Calculated properties

We ran DFT-HSE06 on BaCdIn3 [I-4m2] (+1% [100] uniaxial strain) and found that its calculated E_gap is 0.00 eV.
When HgBiP [P3m1] is calculated with HSEsol, the calculated E_gap is 0.00 eV.
We ran HISS on YRuCu [Imma] (biaxially strained by +2% in the (001) plane) and found that its calculated E_gap is 0.00 eV.
We ran r2SCAN+D3(BJ) on KLiZnS2 [I-4m2] and found that its calculated E_gap is 3.11 eV.
We ran SG4 on TaNb2Sb3 [Imm2] (under an applied pressure of 6 GPa) and found that its calculated E_gap is 0.00 eV.
When YScAl2N4 [C2/m] (+2.4% biaxial strain in (010), no Poisson relaxation) is calculated with mBEEF, the calculated E_gap is 1.44 eV.
We ran SCAN on Ga5Al3Sb4As4 [Amm2] (-1.5% [100] uniaxial strain) and found that its calculated E_gap is 0.33 eV.
When Ni2SnSb [P-6m2] is calculated with TPSS, the calculated E_gap is 0.00 eV.
When scheelite-type SrMoO4 (+4.5% biaxial strain in (100), no Poisson relaxation) is calculated with AM05, the calculated E_gap is 3.76 eV.
We ran DFT-r2SCAN on FrRbK2OBr2 [I4mm] and found that its calculated E_gap is 1.35 eV.
When Ta5Ru3 [Cmmm] is calculated with DFT-PBEsol, the calculated E_gap is 0.00 eV.
We ran HSE03 on KSrPdAg [Amm2] and found that its calculated E_gap is 0.00 eV.
When SrZrPt2 [P4/mmm] is calculated with DFT-HSE06, the calculated E_gap is 0.00 eV.
When Cs2RbTlPd2S4 [Cm] is calculated with DFT-HSE06, the calculated E_gap is 2.23 eV.
When CaIn2O4 [Fd-3m] (biaxially strained by -2.4% in the (001) plane) is calculated with TASK, the calculated E_gap is 3.88 eV. In the lab, unstrained CaIn2O4 (Pnma) shows a band gap of 3.2 eV (powder, approximate, RuO2-loaded photocatalyst).
When InGa2AlAs4 [I-4] is calculated with r2SCAN0, the calculated E_gap is 2.28 eV.
We ran B3PW91 on SrSe2 [C2/c] and found that its calculated E_gap is 1.90 eV.
When MoW2Ru9 [P-3m1] is calculated with DFT-HSE06, the calculated E_gap is 0.00 eV.
When Al2Ga2SbAs3 [Pmm2] (+1.5% biaxial strain in (001), no Poisson relaxation) is calculated with DFT-r2SCAN, the calculated E_gap is 0.80 eV.
We ran PBEsol+U on AgBi3O6 [P2/m] (in the CuBi3O6 lattice) and found that its calculated E_gap is 0.61 eV.
When YCu2In [Fm-3m] (on the lattice of HfCu2In) is calculated with BLYP, the calculated E_gap is 0.00 eV.
When Bi2Se2IBr [Pm] (+0.8% [001] uniaxial strain) is calculated with TASK, the calculated E_gap is 2.26 eV.
When TiGeSi [P4/mmm] is calculated with DFT-HSE06, the calculated E_gap is 0.00 eV.
We ran rev-vdW-DF2 on SnI2 [R-3m] (in the PbI2 lattice) and found that its calculated E_gap is 1.74 eV. When unstrained SnI2 (C2/m) is measured, the band gap is 2.4 eV.
When SrAuCuGe2 [I-4m2] (biaxially strained by +1.5% in the (001) plane) is calculated with DFT-HSE06, the calculated E_gap is 0.00 eV.
When MgZn3O4 [R-3m] (under an applied pressure of 4 GPa) is calculated with DFT-HSE06, the calculated E_gap is 3.49 eV. In the lab, Mg0.25Zn0.75O (alloy, wurtzite, P63mc) shows a band gap of 3.8 eV (film, 300 K, optical absorption).
When InAl3P3Sb [Amm2] is calculated with r2SCAN+D3(BJ), the calculated E_gap is 0.26 eV.
We ran rVV10 on CuSiO3 [Pmma] (biaxially strained by +0.5% in the (001) plane) (remark: not the ground state) and found that its calculated E_gap is 0.46 eV. As measured, unstrained CuSiO3 (dehydrated dioptase, R-3) has a band gap of 3.52 eV (powder, 300 K, UV-VIS reflectance).
When InScAl3N5 [R3m] (-2.4% uniaxial strain along [0001]) is calculated with DFT-HSE06, the calculated E_gap is 2.94 eV.
We ran DFT-HSE06 on K6Cd3O [C2/m] and found that its calculated E_gap is 0.00 eV.
When KTaAs2 [I-42d] is calculated with DD-r2SCANH, the calculated E_gap is 1.07 eV.
We ran RS-DDH on InScAlN3 [C2/m] and found that its calculated E_gap is 3.15 eV.